Relaxed structures from a DFT study of interstitial Mn in GeO2 (P42/mnm)

They can include metastable forms and reference structures, such as a clean host or a free molecule. Learned potentials proposed many of the starting structures, and made any amorphous part.

A periodic cell (Ge32MnO64, charge +3, atomic moments summing to 1.9 μB), relaxed in r2SCAN with forces of up to 0.12 eV/Å left:
97
Lattice="0 8.8233 -5.7402 8.8233 0 -5.7402 -8.8233 0 -5.7402" pbc="T T T"
O 0.964 8.069 -15.915
O -1.284 7.451 -14.377
O 1.294 5.791 -14.338
Ge 4.392 8.8 -14.328
O -3.491 7.98 -12.95
O 0.852 3.637 -12.921
O -0.884 5.259 -12.913
Ge -2.161 6.601 -12.915
Ge 2.201 6.624 -12.902
O 0.883 7.997 -12.919
O 5.279 7.968 -12.915
O 1.204 1.55 -11.476
O -1.336 3.033 -11.474
O 3.073 3.084 -11.474
Ge -4.384 4.389 -11.475
Ge -0.034 4.44 -11.475
Ge 4.414 4.441 -11.475
O -3.08 5.794 -11.474
O 1.317 5.791 -11.474
O 5.727 5.774 -11.474
O -5.62 7.278 -11.472
O -1.342 7.491 -11.474
O 3.076 7.461 -11.473
Ge -4.094 8.814 -11.474
Ge 4.401 8.809 -11.474
O 5.292 3.574 -10.053
O -0.926 0.848 -9.997
Ge -2.255 2.227 -10.032
Ge 2.168 2.371 -10.009
O -3.533 3.568 -10.037
O 0.852 3.637 -10.027
O -5.267 5.19 -10.026
O -0.884 5.26 -10.036
O 3.53 5.257 -10.027
Ge -6.585 6.454 -10.006
Ge -2.161 6.601 -10.033
Ge 2.201 6.624 -10.045
Ge 6.585 6.585 -10.021
O -3.491 7.979 -9.997
O 0.883 7.997 -10.029
O 5.279 7.969 -10.032
Ge 0.016 0.025 -8.588
O -3.132 1.375 -8.572
O 1.344 1.379 -8.636
O 5.691 1.374 -8.636
O -5.709 3.034 -8.61
O 3.113 3.034 -8.6
O -1.339 3.054 -8.621
O 7.484 3.054 -8.587
Ge -4.382 4.401 -8.585
Ge -0.033 4.425 -8.586
Ge 4.441 4.402 -8.622
Ge 8.791 4.424 -8.622
O -3.076 5.772 -8.621
O 1.294 5.792 -8.608
O 5.746 5.773 -8.587
O -5.76 7.448 -8.636
O 3.064 7.448 -8.572
O -1.284 7.452 -8.571
Ge 4.392 8.801 -8.619
O 3.525 0.829 -7.179
O -0.871 0.857 -7.175
Ge -2.177 2.24 -7.187
Ge 2.207 2.202 -7.162
Ge 6.568 2.226 -7.176
Ge -6.654 2.372 -7.201
O -3.53 3.573 -7.155
O 0.878 3.569 -7.181
O 5.291 3.568 -7.172
O 3.555 5.191 -7.182
O -5.293 5.257 -7.181
O -0.884 5.253 -7.155
Ge 2.238 6.457 -7.2
Ge -2.238 6.585 -7.186
O -5.383 0.757 -7.032
O 0.964 8.069 -7.033
Mn -6.623 0.002 -5.733
Ge 0.007 0.017 -5.734
Ge 8.497 0.013 -5.734
O 5.751 1.335 -5.734
O -3.033 1.413 -5.734
O 1.332 1.365 -5.735
O 3.091 3.036 -5.734
O -1.32 3.051 -5.734
Ge -0.007 4.384 -5.734
O 1.336 5.743 -5.734
O -1.383 7.412 -5.734
O -5.381 0.756 -4.435
O 3.526 0.829 -4.289
O -0.871 0.858 -4.293
Ge -2.178 2.24 -4.281
Ge 2.207 2.201 -4.307
O 0.879 3.569 -4.287
O -0.885 5.253 -4.313
Ge 0.016 0.026 -2.881
O 1.344 1.379 -2.833
O -0.925 0.848 -1.471

A periodic cell (Ge32MnO64, charge +3, atomic moments summing to 3.9 μB), relaxed in r2SCAN with forces of up to 0.15 eV/Å left:
97
Lattice="0 8.8233 -5.7402 8.8233 0 -5.7402 -8.8233 0 -5.7402" pbc="T T T"
O 0.9 8.026 -15.873
O -1.301 7.449 -14.368
O 1.292 5.777 -14.323
Ge 4.399 8.814 -14.33
O 0.855 3.617 -12.914
O -0.884 5.255 -12.908
Ge -2.165 6.602 -12.911
Ge 2.202 6.625 -12.897
O -3.494 7.979 -12.945
O 0.881 7.994 -12.916
O 5.272 7.966 -12.917
O 1.224 1.511 -11.474
O -1.333 3.034 -11.474
O 3.074 3.072 -11.474
Ge -4.389 4.393 -11.474
Ge -0.029 4.435 -11.474
Ge 4.419 4.438 -11.474
O -3.084 5.794 -11.474
O 1.32 5.784 -11.474
O 5.722 5.769 -11.474
O -5.639 7.317 -11.474
O -1.342 7.491 -11.474
O 3.079 7.46 -11.475
Ge 4.402 8.81 -11.474
Ge 8.482 8.81 -11.474
Ge 2.202 6.625 -10.051
O -0.922 0.848 -10.003
Ge -2.251 2.225 -10.038
Ge 2.195 2.377 -9.989
O -3.532 3.571 -10.041
O 0.856 3.617 -10.033
O 5.291 3.572 -10.048
O -5.272 5.21 -10.033
O -0.884 5.256 -10.04
O 3.528 5.253 -10.027
Ge -6.611 6.45 -9.99
Ge -2.165 6.602 -10.037
Ge 6.577 6.581 -10.017
O -3.494 7.979 -10.003
O 0.881 7.994 -10.032
O 5.273 7.965 -10.031
Ge 0.009 0.013 -8.59
O -3.115 1.378 -8.581
O 1.354 1.373 -8.639
O 5.709 1.378 -8.627
O -5.707 3.049 -8.626
O 3.116 3.05 -8.582
O -1.337 3.056 -8.624
O 7.486 3.056 -8.584
Ge -4.381 4.408 -8.593
Ge -0.034 4.418 -8.593
Ge 4.443 4.409 -8.616
Ge 8.789 4.417 -8.615
O -3.08 5.77 -8.624
O 1.292 5.778 -8.626
O 5.743 5.77 -8.584
O -1.302 7.449 -8.581
O -5.771 7.453 -8.639
O 3.053 7.453 -8.569
Ge 4.399 8.813 -8.618
O 3.527 0.833 -7.176
O -0.865 0.86 -7.177
Ge -2.17 2.244 -7.19
Ge 2.206 2.201 -7.158
Ge 6.572 2.225 -7.17
Ge -6.629 2.377 -7.22
O -3.533 3.572 -7.159
O 0.879 3.574 -7.181
O 5.291 3.571 -7.167
O 3.551 5.211 -7.175
O -5.295 5.252 -7.181
O -0.883 5.254 -7.16
Ge 2.212 6.45 -7.218
Ge -2.247 6.581 -7.191
O -5.316 0.801 -7.076
O 0.899 8.026 -7.076
Mn -6.62 0.002 -5.734
Ge -4.076 0.017 -5.734
Ge 0.006 0.016 -5.734
O 5.75 1.335 -5.734
O -3.012 1.423 -5.734
O 1.329 1.367 -5.734
O 3.087 3.042 -5.734
O -1.315 3.057 -5.734
Ge -0.011 4.388 -5.734
O 1.332 5.753 -5.734
O -1.405 7.403 -5.734
O -5.315 0.801 -4.392
O 3.526 0.832 -4.292
O -0.865 0.86 -4.291
Ge -2.17 2.244 -4.278
Ge 2.206 2.201 -4.311
O 0.879 3.573 -4.287
O -0.883 5.254 -4.308
Ge 0.009 0.013 -2.878
O 1.354 1.374 -2.83
O -0.922 0.848 -1.465

A periodic cell (Ge32MnO64, charge +1, atomic moments summing to 3.8 μB), relaxed in r2SCAN with forces of up to 0.23 eV/Å left:
97
Lattice="0 8.8233 -5.7402 8.8233 0 -5.7402 -8.8233 0 -5.7402" pbc="T T T"
O 0.904 7.834 -15.614
O -1.347 7.462 -14.337
Ge 0.032 8.798 -14.309
O 0.858 3.615 -12.929
O -0.886 5.269 -12.9
Ge -2.201 6.623 -12.901
Ge 2.219 6.611 -12.894
O -3.535 7.989 -12.919
O 0.879 7.966 -12.88
O 5.279 7.982 -12.918
O 1.296 1.718 -11.475
O -1.337 3.03 -11.474
Ge -4.418 4.412 -11.474
Ge -0.008 4.421 -11.474
O -3.091 5.783 -11.474
O 1.351 5.761 -11.474
O 5.749 5.762 -11.474
O -5.695 7.388 -11.474
O 7.383 7.425 -11.474
O -1.352 7.487 -11.474
O 3.089 7.465 -11.474
Mn -7.207 8.698 -11.472
Ge 4.404 8.816 -11.474
Ge 2.219 6.612 -10.054
O 0.88 7.966 -10.068
Ge -2.263 2.259 -10.011
Ge 2.236 2.342 -10.022
O -3.554 3.573 -10.049
O 0.857 3.614 -10.019
O 5.306 3.578 -10.037
O -5.26 5.235 -10.03
O -0.886 5.269 -10.049
O 3.569 5.272 -10.038
Ge -6.598 6.497 -9.973
Ge -2.201 6.624 -10.047
Ge 6.581 6.593 -10.008
O -3.535 7.989 -10.03
O 5.278 7.982 -10.03
O -0.981 0.874 -9.904
O 1.371 5.7 -8.652
Ge 4.39 0.004 -8.606
O -3.138 1.398 -8.576
O 1.346 1.372 -8.63
O 5.686 1.398 -8.632
O -5.724 3.07 -8.626
O -1.36 3.087 -8.599
O 3.099 3.07 -8.583
O 7.463 3.087 -8.609
Ge -4.392 4.414 -8.588
Ge -0.022 4.426 -8.603
Ge 4.431 4.414 -8.62
Ge 8.801 4.426 -8.605
O -7.453 5.699 -8.555
O -3.077 5.761 -8.626
O 5.746 5.761 -8.583
O -5.714 7.433 -8.588
O 3.11 7.433 -8.62
O -1.346 7.463 -8.611
Ge 0.033 8.798 -8.639
O 0.904 7.835 -7.334
O -0.86 0.856 -7.169
O 3.539 0.856 -7.167
Ge -2.194 2.214 -7.172
Ge 2.19 2.203 -7.167
Ge -6.587 2.342 -7.187
Ge 6.56 2.259 -7.198
O -3.517 3.578 -7.17
O 0.856 3.56 -7.175
O 5.269 3.572 -7.159
O 3.563 5.235 -7.178
O -5.254 5.272 -7.17
O -0.861 5.284 -7.165
Ge 2.225 6.498 -7.234
Ge -2.243 6.593 -7.2
O -5.34 0.825 -7.125
Ge -4.32 0.012 -5.735
Ge -0.003 0.004 -5.734
Ge 8.264 0.14 -5.734
O 5.789 1.326 -5.734
O -3.06 1.374 -5.734
O 1.333 1.357 -5.734
O -5.672 3.12 -5.734
O -1.335 3.062 -5.734
O 3.063 3.06 -5.734
Ge -4.375 4.437 -5.734
Ge -0.002 4.408 -5.734
O 1.367 5.736 -5.734
O -5.341 0.824 -4.343
O -0.859 0.856 -4.299
O 3.539 0.856 -4.301
Ge -2.193 2.214 -4.297
Ge 2.19 2.203 -4.302
O 0.855 3.56 -4.293
O -0.862 5.283 -4.303
Ge 4.39 0.004 -2.861
O 1.346 1.372 -2.838
O -0.981 0.874 -1.564

A periodic cell (Ge32MnO64, charge +5), relaxed in r2SCAN with forces of up to 0.20 eV/Å left:
97
Lattice="0 8.8233 -5.7402 8.8233 0 -5.7402 -8.8233 0 -5.7402" pbc="T T T"
O 1.064 8.101 -15.923
O -1.279 7.422 -14.372
O 1.284 5.798 -14.323
Ge 4.409 8.796 -14.322
Ge -2.184 6.459 -12.992
O -3.505 7.904 -12.968
O 0.84 3.618 -12.917
O -0.86 5.245 -12.908
Ge 2.205 6.629 -12.897
O 0.86 8.004 -12.911
O 5.29 7.975 -12.911
O 1.276 1.426 -11.475
O -1.327 3.021 -11.474
O 3.044 3.079 -11.474
Ge -0.021 4.417 -11.475
Ge 4.39 4.461 -11.474
O -3.063 5.758 -11.474
O 1.3 5.8 -11.474
O 5.724 5.784 -11.474
O -5.723 7.301 -11.474
O -1.449 7.543 -11.474
O 3.065 7.477 -11.474
Ge -2.933 8.63 -11.474
Ge 4.403 8.814 -11.472
Ge 8.625 8.796 -11.474
O 5.268 3.589 -10.056
Ge 2.205 6.63 -10.052
O -0.905 0.819 -10.016
Ge -2.25 2.203 -10.041
Ge 2.147 2.383 -9.986
O -3.53 3.564 -10.028
O 0.839 3.618 -10.032
O -5.267 5.219 -10.037
O -0.86 5.245 -10.041
O 3.508 5.256 -10.027
Ge -6.623 6.461 -9.998
Ge -2.184 6.459 -9.957
Ge 6.599 6.601 -10.048
O -3.506 7.904 -9.979
O 0.859 8.004 -10.037
O 5.289 7.974 -10.034
O 5.694 1.37 -8.659
Ge -0.012 0.03 -8.582
O 1.297 1.404 -8.6
O -5.721 3.046 -8.614
O -1.327 3.047 -8.635
O 3.102 3.045 -8.595
O 7.497 3.047 -8.573
Ge -4.411 4.401 -8.591
Ge -0.017 4.418 -8.572
Ge 4.412 4.4 -8.617
O -3.088 5.737 -8.567
O 5.736 5.737 -8.641
O 1.284 5.798 -8.625
O -1.279 7.423 -8.576
O -5.751 7.453 -8.637
O 3.071 7.453 -8.57
Ge 4.407 8.797 -8.624
O -3.13 1.371 -8.549
O 3.528 0.834 -7.186
Ge 2.226 2.215 -7.164
Ge 6.574 2.203 -7.167
Ge -2.192 2.328 -7.202
Ge -6.676 2.381 -7.223
O -3.556 3.589 -7.152
O 0.888 3.575 -7.175
O 5.293 3.563 -7.18
O -0.891 5.241 -7.158
O 3.557 5.218 -7.172
O -5.315 5.256 -7.181
Ge 2.201 6.46 -7.211
Ge -2.224 6.601 -7.16
O -5.472 0.807 -7.089
O -0.958 0.821 -7.127
O 1.066 8.102 -7.022
Mn -6.268 0.099 -5.732
Ge 0.109 0.083 -5.734
O 5.742 1.338 -5.734
O 1.347 1.404 -5.735
O -3.152 1.51 -5.733
O 3.097 3.039 -5.734
O -1.321 3.061 -5.734
Ge -0.003 4.397 -5.734
Ge 4.429 4.365 -5.734
O 1.321 5.742 -5.734
O -1.333 7.409 -5.734
O -5.471 0.805 -4.38
O -0.96 0.821 -4.342
O 3.526 0.834 -4.281
Ge 2.225 2.215 -4.305
Ge -2.192 2.328 -4.266
O 0.888 3.575 -4.294
O -0.891 5.24 -4.31
Ge -0.013 0.032 -2.886
O 1.296 1.404 -2.87
Ge -0.017 4.417 -2.896
O -0.905 0.819 -1.452

A periodic cell (Ge32MnO64, charge +5, atomic moments summing to 3.8 μB), relaxed in r2SCAN with forces of up to 0.22 eV/Å left:
97
Lattice="0 8.8233 -5.7402 8.8233 0 -5.7402 -8.8233 0 -5.7402" pbc="T T T"
O 0.989 8.083 -15.934
O -1.271 7.453 -14.38
O 1.284 5.785 -14.33
Ge 4.399 8.784 -14.316
O -3.494 7.977 -12.959
O 0.842 3.621 -12.914
O -0.885 5.257 -12.911
Ge -2.154 6.602 -12.917
Ge 2.196 6.621 -12.9
O 0.882 8 -12.919
O 5.284 7.96 -12.908
O 1.214 1.501 -11.474
O -1.337 3.027 -11.474
O 3.067 3.071 -11.474
Ge -4.375 4.394 -11.474
Ge -0.043 4.435 -11.475
Ge 4.416 4.442 -11.474
O -3.079 5.802 -11.474
O 1.314 5.786 -11.474
O 5.731 5.77 -11.474
O -5.628 7.327 -11.474
O -1.347 7.499 -11.474
O 3.073 7.462 -11.474
Ge -4.053 8.805 -11.474
Ge 4.405 8.806 -11.474
O 5.286 3.575 -10.052
O -0.922 0.849 -9.99
Ge -2.262 2.226 -10.033
Ge 2.177 2.397 -9.99
O -3.531 3.57 -10.038
O 0.841 3.621 -10.034
O -5.258 5.206 -10.033
O -0.885 5.257 -10.037
O 3.526 5.257 -10.028
Ge -6.593 6.429 -9.991
Ge -2.154 6.602 -10.032
Ge 2.195 6.622 -10.049
Ge 6.593 6.58 -10.022
O -3.493 7.977 -9.989
O 0.882 8 -10.029
O 5.284 7.959 -10.04
Ge 0.008 0.043 -8.575
O -3.145 1.374 -8.569
O 1.352 1.381 -8.637
O 5.679 1.374 -8.639
O -5.7 3.041 -8.619
O 3.123 3.042 -8.59
O -1.347 3.051 -8.619
O 7.476 3.051 -8.588
Ge -4.375 4.41 -8.588
Ge -0.041 4.415 -8.589
Ge 4.449 4.411 -8.619
Ge 8.783 4.415 -8.619
O -3.069 5.774 -8.62
O 1.285 5.785 -8.618
O 5.754 5.774 -8.588
O -5.769 7.446 -8.637
O 3.054 7.446 -8.571
O -1.271 7.454 -8.568
Ge 4.399 8.784 -8.633
O 3.526 0.826 -7.179
O -0.877 0.867 -7.168
Ge -2.186 2.245 -7.185
Ge 2.212 2.204 -7.16
Ge 6.562 2.225 -7.175
Ge -6.646 2.397 -7.219
O -3.537 3.575 -7.156
O 0.881 3.57 -7.18
O 5.292 3.57 -7.17
O 3.566 5.206 -7.175
O -5.297 5.256 -7.18
O -0.878 5.251 -7.156
Ge 2.23 6.429 -7.217
Ge -2.231 6.58 -7.186
O -5.406 0.744 -7.014
O 0.989 8.084 -7.013
Mn -6.62 0.002 -5.733
Ge 0.003 0.019 -5.734
Ge 8.462 0.019 -5.734
O 5.754 1.327 -5.734
O -3.047 1.427 -5.734
O 1.334 1.364 -5.734
O 3.093 3.041 -5.735
O -1.324 3.056 -5.734
Ge -0.008 4.382 -5.734
O 1.34 5.755 -5.734
O -1.369 7.398 -5.734
O -5.405 0.744 -4.454
O 3.525 0.826 -4.289
O -0.876 0.867 -4.301
Ge -2.185 2.245 -4.282
Ge 2.212 2.205 -4.309
O 0.881 3.57 -4.288
O -0.879 5.25 -4.312
Ge 0.008 0.044 -2.894
O 1.352 1.381 -2.832
O -0.922 0.849 -1.478

A periodic cell (Ge32MnO64, charge +2, atomic moments summing to 2.9 μB), relaxed in r2SCAN with forces of up to 0.17 eV/Å left:
97
Lattice="0 8.8233 -5.7402 8.8233 0 -5.7402 -8.8233 0 -5.7402" pbc="T T T"
O 0.921 7.915 -15.728
O 1.333 5.733 -14.306
O -1.322 7.464 -14.348
Ge 0.029 8.822 -14.318
Ge 4.389 8.812 -14.339
O 0.86 3.627 -12.92
O -0.884 5.268 -12.906
Ge -2.184 6.617 -12.904
Ge 2.217 6.616 -12.895
O -3.535 7.98 -12.923
O 0.884 7.978 -12.9
O 5.281 7.972 -12.916
O 1.251 1.666 -11.474
O -1.333 3.038 -11.474
Ge -4.393 4.392 -11.474
Ge -0.023 4.436 -11.473
Ge 4.448 4.444 -11.474
O -3.083 5.786 -11.475
O 1.341 5.774 -11.474
O 5.751 5.772 -11.474
O -5.727 7.367 -11.474
O -1.349 7.494 -11.474
O 3.088 7.464 -11.474
Mn -6.875 8.816 -11.475
Ge 4.41 8.813 -11.474
Ge 2.217 6.616 -10.053
O -0.905 0.845 -9.988
Ge -2.239 2.221 -10.033
Ge 2.22 2.382 -10.006
O -3.534 3.562 -10.043
O 0.859 3.625 -10.028
O 5.306 3.573 -10.04
O -5.256 5.228 -10.036
O -0.884 5.268 -10.042
O 3.561 5.265 -10.032
Ge -6.614 6.465 -9.983
Ge -2.185 6.616 -10.044
Ge 6.591 6.595 -10.012
O -3.534 7.979 -10.026
O 0.883 7.978 -10.05
O 5.281 7.972 -10.032
O -3.113 1.369 -8.581
O 1.357 1.379 -8.636
O 5.712 1.369 -8.627
O -5.709 3.064 -8.628
O -1.34 3.056 -8.617
O 3.113 3.066 -8.58
O 7.483 3.056 -8.59
Ge -4.375 4.413 -8.595
Ge -0.03 4.418 -8.599
Ge 4.448 4.415 -8.613
Ge 8.793 4.418 -8.609
O 1.335 5.731 -8.643
O -3.071 5.769 -8.624
O 5.752 5.77 -8.583
O -5.739 7.436 -8.611
O 3.083 7.436 -8.596
O -1.325 7.464 -8.601
Ge 0.028 8.82 -8.631
Ge 4.389 8.811 -8.61
O 3.537 0.843 -7.174
O -0.855 0.86 -7.173
Ge -2.18 2.223 -7.182
Ge 2.202 2.201 -7.162
Ge 6.584 2.221 -7.175
Ge -6.604 2.383 -7.202
O -3.517 3.573 -7.168
O 0.865 3.559 -7.18
O 5.289 3.562 -7.165
O 3.567 5.229 -7.172
O -5.263 5.264 -7.177
O -0.871 5.266 -7.166
Ge 2.208 6.464 -7.225
Ge -2.233 6.595 -7.196
O 0.915 7.912 -7.223
O -5.367 0.803 -7.085
Ge -4.22 0.027 -5.734
Ge 0.006 0.008 -5.734
Ge 8.498 0.003 -5.735
O 5.767 1.331 -5.734
O -3.039 1.392 -5.734
O 1.337 1.358 -5.734
O -5.696 3.111 -5.734
O -1.327 3.056 -5.734
O 3.076 3.05 -5.734
Ge -0.008 4.389 -5.734
O 1.343 5.725 -5.734
O -1.388 7.414 -5.734
O -5.362 0.805 -4.38
O 3.537 0.843 -4.294
O -0.855 0.86 -4.296
Ge -2.18 2.224 -4.286
Ge 2.201 2.201 -4.305
O 0.865 3.559 -4.288
O -0.871 5.265 -4.302
O 1.356 1.378 -2.831
O -0.905 0.845 -1.481

A periodic cell (Ge32MnO64, charge +2, atomic moments summing to 4.8 μB), relaxed in r2SCAN with forces of up to 0.20 eV/Å left:
97
Lattice="0 8.8233 -5.7402 8.8233 0 -5.7402 -8.8233 0 -5.7402" pbc="T T T"
O 0.85 7.981 -15.829
O -1.323 7.451 -14.358
O 1.312 5.773 -14.332
Ge 0.006 8.821 -14.336
O 0.859 3.632 -12.926
O -0.878 5.267 -12.907
Ge -2.178 6.601 -12.911
Ge 2.206 6.625 -12.904
O -3.493 7.976 -12.942
O 0.874 7.982 -12.911
O 5.265 7.965 -12.918
O 1.159 1.594 -11.474
O -1.338 3.051 -11.474
O 3.071 3.085 -11.474
Ge -4.398 4.395 -11.474
Ge -0.019 4.434 -11.474
Ge 4.417 4.43 -11.474
O -3.078 5.777 -11.474
O 1.332 5.782 -11.474
O 5.729 5.762 -11.474
O -5.576 7.24 -11.474
O 7.406 7.429 -11.474
O -1.347 7.488 -11.474
O 3.077 7.466 -11.475
Ge 4.405 8.817 -11.474
Ge 8.526 8.817 -11.474
O -0.922 0.85 -10.005
Ge -2.238 2.226 -10.037
Ge 2.18 2.352 -10.006
O -3.539 3.559 -10.042
O 0.859 3.632 -10.022
O 5.286 3.56 -10.049
O -5.275 5.198 -10.022
O -0.878 5.267 -10.041
O 3.539 5.259 -10.03
Ge -6.597 6.478 -10.008
Ge -2.178 6.602 -10.037
Ge 2.207 6.626 -10.045
Ge 6.577 6.59 -10.019
O -3.493 7.977 -10.006
O 0.875 7.982 -10.037
O 5.264 7.965 -10.029
Ge 4.402 0.005 -8.596
O -3.093 1.375 -8.59
O 1.35 1.365 -8.633
O 5.731 1.375 -8.618
O -5.728 3.054 -8.617
O -1.338 3.069 -8.618
O 3.096 3.054 -8.591
O 7.485 3.069 -8.59
Ge -4.388 4.397 -8.591
Ge -0.028 4.429 -8.591
Ge 4.436 4.397 -8.617
Ge 8.796 4.429 -8.617
O -3.078 5.756 -8.618
O 1.313 5.773 -8.616
O 5.745 5.756 -8.59
O -5.765 7.462 -8.633
O -1.323 7.451 -8.59
O 3.058 7.462 -8.575
Ge 0.006 8.821 -8.612
O 3.534 0.844 -7.171
O -0.857 0.86 -7.178
Ge -2.171 2.234 -7.188
Ge 2.202 2.201 -7.163
Ge 6.585 2.225 -7.17
Ge -6.643 2.352 -7.202
O -3.537 3.56 -7.159
O 0.869 3.567 -7.178
O 5.284 3.559 -7.166
O 3.549 5.197 -7.186
O -5.285 5.259 -7.178
O -0.879 5.266 -7.158
Ge 2.227 6.477 -7.2
Ge -2.246 6.59 -7.189
O -5.267 0.844 -7.119
O 0.85 7.981 -7.119
Mn -6.624 0.005 -5.734
Ge -4.125 0.007 -5.734
Ge 0.004 0.009 -5.734
O 5.757 1.337 -5.734
O -3.001 1.395 -5.734
O 1.332 1.36 -5.734
O 3.074 3.046 -5.734
O -1.322 3.062 -5.734
Ge -0.01 4.394 -5.734
O 1.337 5.741 -5.734
O -5.266 0.844 -4.349
O 3.534 0.844 -4.297
O -0.857 0.86 -4.29
Ge -2.171 2.234 -4.28
Ge 2.201 2.201 -4.305
O 0.869 3.566 -4.29
O -0.879 5.265 -4.309
Ge 4.402 0.005 -2.872
O 1.35 1.365 -2.835
O -0.923 0.85 -1.463

A periodic cell (Ge32MnO64, charge +4, atomic moments summing to 2.9 μB), relaxed in r2SCAN with forces of up to 0.26 eV/Å left:
97
Lattice="0 8.8233 -5.7402 8.8233 0 -5.7402 -8.8233 0 -5.7402" pbc="T T T"
O 0.99 8.085 -15.935
O -1.271 7.45 -14.381
O 1.279 5.793 -14.33
Ge 4.403 8.785 -14.31
O -3.494 7.98 -12.959
O 0.846 3.626 -12.914
O -0.887 5.254 -12.913
Ge -2.153 6.6 -12.915
Ge 2.196 6.624 -12.896
O 0.885 8.004 -12.92
O 5.287 7.962 -12.907
O 1.216 1.502 -11.474
O -1.333 3.025 -11.474
O 3.069 3.067 -11.474
Ge -4.375 4.388 -11.474
Ge -0.043 4.44 -11.474
Ge 4.418 4.447 -11.474
O -3.083 5.803 -11.474
O 1.309 5.79 -11.474
O 5.728 5.776 -11.474
O -5.631 7.326 -11.474
O -1.346 7.497 -11.474
O 3.077 7.457 -11.474
Ge -4.052 8.808 -11.474
Ge 4.401 8.803 -11.474
O 5.29 3.579 -10.053
Ge 2.196 6.623 -10.053
O -0.922 0.847 -9.99
Ge -2.263 2.227 -10.034
Ge 2.176 2.401 -9.987
O -3.529 3.574 -10.037
O 0.845 3.626 -10.034
O -5.262 5.201 -10.033
O 3.522 5.25 -10.026
O -0.888 5.254 -10.036
Ge -6.593 6.426 -9.989
Ge -2.153 6.6 -10.033
Ge 6.59 6.578 -10.021
O -3.494 7.98 -9.99
O 0.885 8.004 -10.028
O 5.287 7.962 -10.041
Ge 0.004 0.042 -8.569
O -3.144 1.377 -8.568
O 1.35 1.382 -8.639
O 5.679 1.377 -8.64
O -5.695 3.034 -8.619
O -1.343 3.048 -8.622
O 3.128 3.035 -8.59
O 7.48 3.048 -8.586
Ge -4.373 4.41 -8.587
Ge -0.042 4.416 -8.588
Ge 4.45 4.41 -8.621
Ge 8.782 4.416 -8.621
O -3.073 5.778 -8.622
O 1.28 5.792 -8.618
O 5.75 5.778 -8.586
O -5.766 7.444 -8.639
O 3.057 7.444 -8.569
O -1.272 7.451 -8.568
Ge 4.403 8.785 -8.639
O 3.523 0.822 -7.18
O -0.88 0.865 -7.166
Ge -2.182 2.247 -7.186
Ge 2.211 2.202 -7.156
Ge 6.56 2.227 -7.174
Ge -6.647 2.4 -7.221
O -3.533 3.579 -7.155
O 0.886 3.576 -7.183
O 5.295 3.573 -7.171
O -5.302 5.25 -7.183
O -0.882 5.247 -7.155
O 3.562 5.201 -7.175
Ge 2.23 6.426 -7.219
Ge -2.234 6.578 -7.187
O -5.406 0.742 -7.013
O 0.99 8.086 -7.012
Mn -6.619 0.002 -5.734
Ge 0.006 0.022 -5.734
Ge 8.459 0.018 -5.734
O 5.753 1.328 -5.734
O -3.05 1.43 -5.734
O 1.33 1.37 -5.734
O 3.098 3.037 -5.734
O -1.32 3.05 -5.734
Ge -0.01 4.378 -5.734
O 1.338 5.759 -5.734
O -1.367 7.396 -5.734
O -5.405 0.741 -4.456
O 3.523 0.822 -4.288
O -0.88 0.864 -4.302
Ge -2.182 2.247 -4.282
Ge 2.212 2.203 -4.313
O 0.886 3.576 -4.285
O -0.882 5.247 -4.313
Ge 0.004 0.043 -2.899
O 1.35 1.382 -2.829
O -0.922 0.847 -1.478

A periodic cell (Ge32MnO64, charge +2, atomic moments summing to 4.8 μB), relaxed in r2SCAN with forces of up to 0.18 eV/Å left:
97
Lattice="0 8.8233 -5.7402 8.8233 0 -5.7402 -8.8233 0 -5.7402" pbc="T T T"
O 0.764 8.003 -15.804
O -1.368 7.478 -14.351
O 2.952 7.541 -14.38
O 1.283 5.768 -14.338
O 5.232 7.965 -12.987
O 0.855 3.546 -12.943
O -0.895 5.25 -12.907
Ge -2.236 6.613 -12.93
Ge 2.172 6.625 -12.911
O -3.572 7.972 -12.908
O 0.846 7.982 -12.928
O 1.317 1.35 -11.475
O -1.341 3.064 -11.474
Ge 0.029 4.381 -11.509
Ge 4.394 4.426 -11.486
O 1.349 5.745 -11.498
O 5.734 5.776 -11.495
O -1.313 7.474 -11.527
O 3.065 7.46 -11.497
O 7.448 7.492 -11.498
Ge 4.405 8.81 -11.486
O -3.102 5.806 -11.411
O -5.746 7.433 -11.411
O -0.894 0.864 -10.051
Ge -2.21 2.186 -10.053
Ge 2.185 2.228 -10.054
O -3.563 3.525 -10.062
O 0.869 3.551 -10.05
O 5.267 3.572 -10.06
O -5.443 5.056 -10.058
O -0.79 5.234 -10.065
O 3.533 5.265 -10.056
Ge -6.908 6.634 -10.077
Ge -1.94 6.602 -10.075
Ge 2.198 6.612 -10.052
Ge 6.601 6.625 -10.051
O 0.845 7.952 -10.058
O 5.266 7.97 -10.056
O -3.408 8.182 -10.056
Mn -4.421 6.617 -9.628
Ge -0.046 0.025 -8.603
Ge 4.426 0.221 -8.586
O 1.329 1.347 -8.625
O -3.095 1.36 -8.613
O 5.76 1.443 -8.603
O -5.783 2.973 -8.604
O -1.355 3.067 -8.624
O 3.069 3.054 -8.612
Ge -4.447 4.194 -8.585
Ge 0.02 4.391 -8.603
Ge 4.401 4.416 -8.625
Ge 8.784 4.4 -8.621
O -2.977 5.692 -8.637
O 1.344 5.76 -8.611
O 5.734 5.767 -8.617
O -1.309 7.47 -8.598
O 3.063 7.468 -8.617
Ge 4.398 8.82 -8.626
O -5.315 0.836 -7.186
O -0.878 0.865 -7.174
O 3.521 0.874 -7.157
Ge -6.661 2.174 -7.169
Ge -2.195 2.204 -7.192
Ge 2.17 2.208 -7.192
Ge 6.637 2.24 -7.167
O -3.546 3.538 -7.156
O 0.853 3.548 -7.175
O 5.291 3.579 -7.183
O -5.258 5.272 -7.247
O -0.871 5.257 -7.187
O 3.547 5.264 -7.168
Ge -2.198 6.612 -7.17
Ge 2.211 6.623 -7.187
O 0.869 7.985 -7.167
Ge 8.77 0.033 -5.769
Ge -4.407 0.083 -5.774
O 1.32 1.35 -5.753
O 5.749 1.346 -5.764
O -3.076 1.395 -5.761
O 3.052 3.017 -5.762
O -5.774 3.067 -5.764
O -1.345 3.063 -5.754
Ge 4.381 4.331 -5.773
O 1.287 5.761 -5.788
Ge 0.008 0.02 -5.749
Ge -0.033 4.393 -5.748
O -0.88 0.849 -4.314
O 3.531 0.84 -4.32
O -5.287 0.89 -4.322
Ge -2.198 2.233 -4.326
Ge 2.175 2.18 -4.325
O 0.856 3.564 -4.314
O -0.869 5.285 -4.319
Ge 0.015 0.013 -2.88
O 1.321 1.341 -2.885
O -1.345 3.072 -2.885
O -0.878 0.869 -1.462
